DFT-PBE predicts that HgZnSeTe in R3m (+1% uniaxial strain along [11-20]) has a lowest optical phonon at the zone centre (negative if imaginary) of 29.59 cm⁻¹.

DFT-PBEsol gives InAlAsP in Pmm2 a theoretical band gap of 1.03 eV.

DFT-PBE gives Mn₂PBr in Cm a magnetic moment of 0.00 μB/atom.

PBE+D3(BJ) gives W₂MoReS₈ in P3m1 (-2.4% biaxial strain in the (0001) plane) a density of states within about 0.4 eV of the Fermi level of 0.217 states/eV per atom, an energy relative to the unstrained cell of 14.28 meV/atom and a mean in-plane stress, positive in tension of -5.950 GPa.

vdW-DF-C09 gives SrAuAs in P6₃/mmc (+3% biaxial strain in the (10-10) plane, other dimensions held) a lowest optical phonon at the zone centre (negative if imaginary) of 42.13 cm⁻¹.

HSE06@PBE gives GeSiN₂O in P2₁ a theoretical smallest direct gap of 5.285 eV.

DFT-PBEsol gives Fe6PtCo in P4/mmm (-3% biaxial strain in the (110) plane) a volume of 11.6 Å³/atom.

DFT-PBEsol predicts that GaAl₃N₄ in P3m1 (+3% biaxial strain in the (0001) plane, other dimensions held) has a mean distance to the nearest neighbour of 1.931 Å, a shortest distance from N to its first shell of neighbours of 1.921 Å and a longest distance from N to its first shell of neighbours of 1.991 Å.

DFT-PBEsol gives Ge₂BiSb₃Te₈ in Cm (-1.5% uniaxial strain along [010]) a lattice constant a of 26.43 Å, a lattice constant b of 4.186 Å, a lattice constant c of 7.436 Å, a density of 7.064 g/cm³, a mean distance to the nearest neighbour of 2.960 Å and a shortest distance from Sb to its first shell of neighbours of 2.977 Å.

DFT-PBEsol gives 15R-silicon carbide (+1% biaxial strain in the (0001) plane, other dimensions held) a lowest optical phonon at the zone centre (negative if imaginary) of 161.5 cm⁻¹, a mean electronic relative permittivity of 7.237, a long-wavelength refractive index (mean over directions) of 2.690 and a birefringence (extraordinary less ordinary index) of 0.037. When SiC (15-layer polytype, R3m) is measured, the size of the birefringence is 0.0474 (doped, at 584 nm, interference fringes in a prism). When unstrained SiC (15R, R3m) is measured, the electronic permittivity is 6.52 (in the basal plane, 300 K) and the refractive index is 2.65 (in the basal plane).

DFT-PBEsol predicts that CuInW₂O₈ in C2/c (-1.2% biaxial strain in the (100) plane) has a lattice constant a of 9.664 Å, a lattice constant b of 11.49 Å, a lattice constant c of 4.920 Å, a density of 8.195 g/cm³, a mean distance to the nearest neighbour of 1.896 Å and a shortest distance from In to its first shell of neighbours of 2.120 Å. In experiments on CuInW2O8 (C2/c), a = 9.658, b = 11.65, c = 4.986 Å (X-ray diffraction, on the paper's own axes).

DFT-PBE gives TaMo in Pm-3m a volume of 16.9 Å³/atom.

SevenNet-0 (machine-learned potential) gives InGaAl2N4 in Pm (+1.5% biaxial strain in the (010) plane) an energy relative to the unstrained cell of 5.673 meV/atom and a mean in-plane stress, positive in tension of 4.928 GPa.

DFT-PBE predicts that LiYZr₂O₆ in Amm2 has a formation energy of -3.08 eV/atom.

DFT-PBE gives MgAl₂CGe in P3m1 (at 6 GPa) a volume of 14.7 Å³/atom.

DFT-PBEsol gives TlBi in P4/mmm a density of states within about 0.4 eV of the Fermi level of 0.504 states/eV per atom.

DFT-r2SCAN predicts that ThRu₃Si₂ in P6/mmm (+1% biaxial strain in the (11-20) plane) has a density of states within about 0.2 eV of the Fermi level of 0.589 states/eV per atom, an energy relative to the unstrained cell of 4.169 meV/atom and a mean in-plane stress, positive in tension of 3.741 GPa.

PBE+D3(BJ) gives L10 AuAg in P4/mmm (remark: without LO-TO splitting) a highest zone-center phonon of 170 cm-1.

MS2 gives Ti₃TaCo₈ in R3m a theoretical band gap of 0.00 eV.

DFT-PBE predicts that CrVBi₂ in P3̄m1 has a magnetic moment of 1.20 μB/atom.

RPBE predicts that Na2LiS3 in Amm2 (+2% biaxial strain in the (001) plane, other dimensions held) has a hole mass (harmonic mean over directions) of 0.952 m_e.

PBE+D3(BJ) predicts that HfTaVTe₆ in P3m1 has a density of 8.444 g/cm³, a mean distance to the nearest neighbour of 2.780 Å, a lattice constant a of 3.713 Å, a lattice constant c of 19.37 Å and a mean distance from the Ta site to its 6 nearest neighbours of 2.797 Å.

LDA+U predicts that Pb₂TiVO₆ in P4/mmm has a density of states within about 0.2 eV of the Fermi level of 0.246 states/eV per atom, a spin polarisation near the Fermi level of 100 % and a largest spin moment on one atom of 1.111 μB.

DFT-r2SCAN gives Rh2O3 in R-3c (+1.6% biaxial strain in the (0001) plane) a volume of 10.7 Å³/atom.